DFT results

- Co2 Ru3 W1 (space group P-6m2, #187): DFT-LDA net magnetic moment μ 0.37 Bohr magnetons per atom
- Al1 Fe1 O4 (space group P2<sub>1</sub>/c, #14), lattice fixed to that of RuAlO<sub>4</sub>: HSE12s net magnetic moment μ 0.50 Bohr magnetons per atom
- MnPt5 (space group Cmmm), +2% biaxial strain in the (010) plane: HISS net magnetic moment μ 1.09 Bohr magnetons per atom
- Fe3 Ge2 Sn1 (space group P6/mmm, #191), under uniaxial strain of -0.5% in the [11-20] direction: rev-vdW-DF2 net magnetic moment μ 0.67 Bohr magnetons per atom
- MoAlO4 (space group Cmmm), on the lattice of MoInO4: PBEsol+SOC net magnetic moment μ 0.17 Bohr magnetons per atom
- Au1 V1 (space group P4/nmm, #129), lattice fixed to that of TiAu: r²SCAN+SOC net magnetic moment μ 0.51 Bohr magnetons per atom
- CoPd3 (space group Pm-3m): MVS net magnetic moment μ 0.82 Bohr magnetons per atom; vs observed: CoPd3 (alloy, Fm-3m): saturation moment per atom = 0.85 μB (magnetic induction)
- Sr2ZrMnO6 (space group Fm-3m): PBEsol+U (remark: not the ground state) net magnetic moment μ 0.30 Bohr magnetons per atom
- Mn1 O3 Sr2 (space group Immm, #71), [010] axis strained by +1%, remaining dimensions unchanged: DFT (PBEsol) net magnetic moment μ 0.54 Bohr magnetons per atom
- Al1 Co1 Mn2 (space group F-43m, #216), under uniaxial strain of -1% in the [001] direction: mBJ net magnetic moment μ 1.97 Bohr magnetons per atom; vs observed: unstrained Al1 Co1 Mn2 (inverse Heusler, F-43m): saturation moment per atom = 0.487 μB (arc-melted)
- F6 Ge1 Mn1 (space group P-1, #2): HISS net magnetic moment μ 0.00 Bohr magnetons per atom
- S1 Te1 V1 (space group P3m1, #156), lattice fixed to that of SnSTe: rVV10 net magnetic moment μ 0.42 Bohr magnetons per atom
- TiSTe (space group P-6m2), on the lattice of MoSTe: HISS (remark: doubtful) net magnetic moment μ 0.19 Bohr magnetons per atom
- Co2 Fe1 Si1 (space group Fm-3m, #225), under uniaxial strain of -1.2% in the [001] direction: HSE06 hybrid DFT net magnetic moment μ 1.50 Bohr magnetons per atom; vs observed: unstrained Co2 Fe1 Si1 (Heusler L2_1, Fm-3m): saturation moment per atom = 1.5 μB (low temperature magnetometry)
- GdTaO4 (space group P2/c), +1.5% shear strain between [010] and [100]: HSE06 hybrid DFT net magnetic moment μ 1.17 Bohr magnetons per atom; vs observed: unstrained GdTaO4 (C2/c): saturation moment per atom = 1.147 μB (powder, saturating magnetisation at 2 K and 9 T)
- Ag2 Fe1 Pd3 (space group P4/mmm, #123): r2SCAN meta-GGA net magnetic moment μ 0.65 Bohr magnetons per atom
- Co2 Cu1 Ti3 (space group P4/mmm, #123): DFT-LDA net magnetic moment μ 0.00 Bohr magnetons per atom
- Co2 Cu1 W1 (space group I4/mmm, #139), lattice fixed to that of WRh<sub>2</sub>Cu: DFT (PBEsol) net magnetic moment μ 0.00 Bohr magnetons per atom
- Ge1 Mn2 Rh1 (space group P4/mmm, #123): WC (remark: doubtful: the result may owe much to the strain of another method's geometry) net magnetic moment μ 1.51 Bohr magnetons per atom
- Fe3 Mn5 (space group R32, #155): DFT (PBEsol) net magnetic moment μ 0.93 Bohr magnetons per atom
- Al1 Ni1 Ru1 Ti1 (space group F-43m, #216), lattice fixed to that of TiFeNiAl: PBEsol+SOC net magnetic moment μ 0.00 Bohr magnetons per atom
- Ag2 Ca4 Co1 Cu1 N2 (space group I4/mmm, #139), lattice fixed to that of Sr<sub>4</sub>CoCuAg<sub>2</sub>N<sub>2</sub>: vdW-DF-cx net magnetic moment μ 0.11 Bohr magnetons per atom
- Cr3N (space group P-6m2): r2SCAN meta-GGA (remark: doubtful) net magnetic moment μ 0.06 Bohr magnetons per atom
- Cd2 Cl1 I5 Mn1 (space group Cm, #8), under uniaxial strain of -3% in the [100] direction: r2SCAN meta-GGA net magnetic moment μ 0.56 Bohr magnetons per atom
- Cl4 Cu2 Fe1 (space group I-42m, #121): r2SCAN meta-GGA net magnetic moment μ 0.00 Bohr magnetons per atom
- rock-salt nickel(II) oxide: r2SCAN meta-GGA (remark: not the ground state) net magnetic moment μ 1.00 Bohr magnetons per atom
- Mn2 O6 Sn1 Zn1 (space group R3, #146): r2SCAN meta-GGA net magnetic moment μ 0.80 Bohr magnetons per atom
- Au2 Ga1 Mn1 (space group Fm-3m, #225): DFT (PBEsol) net magnetic moment μ 0.97 Bohr magnetons per atom
- tetragonal Fe2B (space group I4/mcm), at 8 GPa: HSE06 hybrid DFT net magnetic moment μ 1.68 Bohr magnetons per atom; vs observed: Fe2B (I4/mcm) at ambient pressure: saturation moment per atom = 1.27 μB (extrapolated to 0 K)
- AlB2-type CrB2 (space group P6/mmm): SCAN net magnetic moment μ 0.68 Bohr magnetons per atom
- NiSnF6 (space group R-3): LAK net magnetic moment μ 0.25 Bohr magnetons per atom
- Mn1 Te4 Zn3 (space group P-42m, #111), under biaxial strain of -1.6% in the (110) plane: r²SCAN+rVV10 net magnetic moment μ 0.00 Bohr magnetons per atom